Relaxed structures from a DFT study of Ru on Li's site in LiTaO3 (R3c)

They can include metastable forms and reference structures, such as a clean host or a free molecule. Learned potentials proposed many of the starting structures, and made any amorphous part.

A periodic cell (Li15O48RuTa16, charge +3, atomic moments summing to 1.9 μB), relaxed in r2SCAN with forces of up to 0.15 eV/Å left:
80
Lattice="5.1374 -8.8982 0 -5.1374 -8.8982 0 -5.1374 -2.9661 -9.201" pbc="T T T"
Li -5.139 -11.799 -9.16
Li -7.647 -7.449 -9.151
Li -2.63 -7.446 -9.15
Ta -7.769 -10.377 -8.455
Ta -2.545 -10.433 -8.456
Ta -5.108 -5.885 -8.454
Ta -5.137 -14.832 -8.438
Li -5.135 -8.894 -7.623
O -1.612 -15.023 -7.485
O -6.725 -11.678 -7.489
O -4.213 -10.609 -7.492
O -1.931 -8.888 -7.482
O -7.079 -8.84 -7.501
O -4.115 -7.242 -7.499
O -4.203 -19.427 -7.393
O -4.144 -16.146 -7.434
O -6.771 -15.033 -7.433
O -4.494 -13.319 -7.434
O -1.62 -11.724 -7.395
O -4.44 -4.437 -7.401
Li -2.574 -13.377 -6.858
Li -7.672 -13.333 -6.87
Li -0.023 -8.878 -6.858
Ta -2.593 -16.321 -6.199
Ta -5.125 -11.888 -6.205
Ta -0.001 -11.87 -6.247
Ta -2.557 -7.392 -6.201
O -3.196 -14.764 -5.202
O -6.163 -13.19 -5.203
O -5.864 -10.363 -5.154
O -3.513 -8.796 -5.156
O -0.918 -7.639 -5.191
O -6.04 -7.547 -5.155
O -3.527 -17.6 -5.143
O -0.998 -13.119 -5.105
O -3.546 -12.05 -5.142
O -0.581 -10.368 -5.106
O -3.208 -5.941 -5.144
O -3.554 -3.202 -5.094
Li -2.489 -10.444 -4.742
Li 2.475 -10.415 -4.698
Li -5.125 -5.838 -4.716
Li 0.002 -5.932 -4.583
Ta -5.138 -8.906 -4.168
Ta -2.606 -13.404 -3.881
Ta -0.034 -8.841 -3.877
Ta -2.505 -4.45 -3.884
Li 0.003 -11.86 -3.379
O -4.222 -13.552 -2.87
O 0.921 -13.569 -2.89
O -1.931 -11.805 -2.901
O 1.017 -10.218 -2.894
O 0.656 -7.357 -2.876
O -1.558 -5.777 -2.872
O -1.569 -17.962 -2.753
O -1.578 -14.654 -2.838
O -4.206 -10.175 -2.754
O -1.623 -9.093 -2.828
O -1.925 -2.937 -2.841
O -4.499 -7.462 -2.749
Li -2.521 -7.392 -2.26
Li 2.534 -7.381 -2.265
Li -0.007 -3.015 -2.267
Ta 0.013 -14.649 -1.572
Ta -2.421 -10.491 -1.576
Ta 2.405 -10.46 -1.574
Ta -0.002 -5.937 -1.56
Ru -5.136 -8.9 -1.518
O -0.934 -16.245 -0.615
O -3.532 -11.678 -0.559
O -3.324 -8.864 -0.62
O 1.928 -8.899 -0.559
O -1.037 -7.222 -0.557
O -3.534 -6.117 -0.555
O -0.595 -4.39 -0.557
O -0.879 -1.584 -0.616
O -0.719 -13.312 -0.486
O 1.601 -11.763 -0.494
O -0.898 -10.533 -0.486
O 1.632 -6.185 -0.549

A periodic cell (Li15O48RuTa16, charge +5, atomic moments summing to 1.9 μB), relaxed in r2SCAN with forces of up to 0.15 eV/Å left:
80
Lattice="5.1374 -8.8982 0 -5.1374 -8.8982 0 -5.1374 -2.9661 -9.201" pbc="T T T"
Li -7.63 -16.274 -9.181
Li -2.636 -16.273 -9.164
Li -5.122 -11.952 -9.193
Ru -0.018 -11.848 -8.943
Ta -5.14 -14.826 -8.455
Ta -7.535 -10.329 -8.52
Ta -2.728 -10.288 -8.481
Ta -5.14 -6.105 -8.491
O -4.262 -19.597 -7.635
O -1.505 -11.707 -7.598
O -4.533 -4.323 -7.612
O -4.111 -16.14 -7.516
O -6.791 -15.058 -7.517
O -1.63 -15.031 -7.511
O -4.507 -13.271 -7.53
O -6.716 -11.707 -7.505
O -4.246 -10.554 -7.484
O -7.055 -8.865 -7.493
O -1.904 -8.867 -7.525
O -4.139 -7.287 -7.492
Li -5.137 -17.742 -6.914
Li -7.672 -13.357 -6.937
Li -2.603 -13.381 -6.934
Li -5.151 -8.893 -6.708
Ta -2.588 -16.317 -6.16
Ta -5.125 -11.885 -6.153
Ta -2.558 -7.398 -6.157
Ta -0.012 -11.883 -5.996
O -3.615 -17.647 -5.227
O -3.215 -14.791 -5.185
O -6.127 -13.2 -5.188
O -0.96 -13.25 -5.164
O -3.464 -12.105 -5.217
O -0.699 -10.351 -5.18
O -5.75 -10.343 -5.213
O -3.577 -8.712 -5.217
O -6.078 -7.65 -5.219
O -0.919 -7.612 -5.191
O -3.193 -5.851 -5.218
O -3.47 -3.118 -5.183
Li -5.128 -14.833 -4.67
Li -7.654 -10.308 -4.652
Li -2.652 -10.374 -4.619
Li -5.1 -6.023 -4.648
Ta -2.586 -13.414 -3.879
Ta -5.133 -8.898 -3.875
Ta -0.054 -8.843 -3.894
Ta -2.487 -4.423 -3.893
O -1.653 -18.013 -2.924
O -4.227 -13.551 -2.898
O 0.95 -13.491 -2.904
O -1.918 -11.852 -2.899
O -4.109 -10.221 -2.936
O 0.966 -10.217 -2.895
O -1.647 -9.089 -2.86
O 0.64 -7.36 -2.901
O -4.501 -7.334 -2.942
O -1.572 -5.77 -2.889
O -1.888 -2.915 -2.857
O -1.583 -14.69 -2.84
Li -2.584 -16.341 -2.412
Li -5.1 -11.84 -2.392
Li -2.594 -7.406 -2.403
Li -0.019 -11.842 -2.221
Ta 0.108 -14.703 -1.699
Ta -2.538 -10.495 -1.659
Ta 2.433 -10.356 -1.686
Ta 0.005 -5.922 -1.649
O -0.809 -16.337 -0.562
O -0.61 -13.317 -0.609
O -3.607 -11.695 -0.604
O 1.58 -11.658 -0.598
O -0.953 -10.603 -0.608
O -3.421 -8.888 -0.594
O 1.991 -8.806 -0.621
O -0.982 -7.293 -0.632
O -3.495 -6.178 -0.598
O 1.665 -6.117 -0.619
O -0.675 -4.39 -0.622
O -0.805 -1.45 -0.573

A periodic cell (Li15O48RuTa16, charge +4, atomic moments summing to 2.8 μB), relaxed in r2SCAN with forces of up to 0.15 eV/Å left:
80
Lattice="5.1374 -8.8982 0 -5.1374 -8.8982 0 -5.1374 -2.9661 -9.201" pbc="T T T"
Li -5.159 -11.808 -9.188
Li -2.617 -7.457 -9.174
Li -7.645 -7.429 -9.168
Ta -5.135 -14.832 -8.453
Ta -2.584 -10.43 -8.433
Ta -7.748 -10.344 -8.432
Ta -5.092 -5.915 -8.432
Li -5.134 -8.889 -7.661
O -1.611 -15.021 -7.48
O -6.727 -11.681 -7.487
O -4.225 -10.6 -7.473
O -1.926 -8.888 -7.484
O -7.065 -8.834 -7.483
O -4.114 -7.256 -7.486
O -4.191 -19.428 -7.378
O -4.141 -16.147 -7.443
O -6.77 -15.03 -7.44
O -4.492 -13.318 -7.441
O -1.629 -11.715 -7.379
O -4.444 -4.448 -7.386
Li -2.566 -13.374 -6.874
Li -7.679 -13.325 -6.892
Li -0.024 -8.885 -6.875
Ta -0.004 -11.87 -6.256
Ta -2.615 -16.303 -6.197
Ta -5.129 -11.916 -6.207
Ta -2.532 -7.38 -6.205
O -3.21 -14.761 -5.196
O -6.162 -13.203 -5.2
O -5.88 -10.373 -5.152
O -3.496 -8.806 -5.16
O -0.907 -7.636 -5.19
O -6.039 -7.53 -5.156
O -3.525 -17.589 -5.133
O -1.005 -13.114 -5.096
O -3.56 -12.056 -5.13
O -0.571 -10.371 -5.092
O -3.196 -5.953 -5.13
O -3.558 -3.214 -5.085
Li -2.477 -10.465 -4.823
Li 2.45 -10.415 -4.784
Li -5.113 -5.819 -4.812
Li 0.002 -5.934 -4.557
Ta -5.134 -8.907 -4.238
Ta -2.603 -13.415 -3.88
Ta -0.046 -8.838 -3.877
Ta -2.496 -4.44 -3.885
Li 0.003 -11.856 -3.409
O -4.218 -13.555 -2.859
O 0.925 -13.57 -2.89
O -1.938 -11.805 -2.904
O 1.022 -10.21 -2.896
O 0.649 -7.357 -2.87
O -1.558 -5.773 -2.863
O -1.586 -14.666 -2.815
O -1.629 -9.082 -2.807
O -1.911 -2.937 -2.822
O -1.494 -17.957 -2.713
O -4.248 -10.113 -2.716
O -4.53 -7.527 -2.71
Li -2.526 -7.372 -2.281
Li 2.513 -7.392 -2.285
Li 0.013 -3.015 -2.279
Ta 0.025 -14.639 -1.596
Ta -2.422 -10.501 -1.597
Ta 2.397 -10.456 -1.596
Ta -0.005 -5.936 -1.562
Ru -5.138 -8.894 -1.408
O -0.888 -16.285 -0.57
O -3.546 -11.672 -0.569
O -3.383 -8.886 -0.576
O 1.947 -8.889 -0.569
O -3.534 -6.136 -0.564
O -0.865 -1.531 -0.577
O -0.706 -13.322 -0.487
O 1.604 -11.748 -0.498
O -0.909 -10.54 -0.492
O -1.043 -7.223 -0.549
O 1.632 -6.191 -0.54
O -0.595 -4.386 -0.547
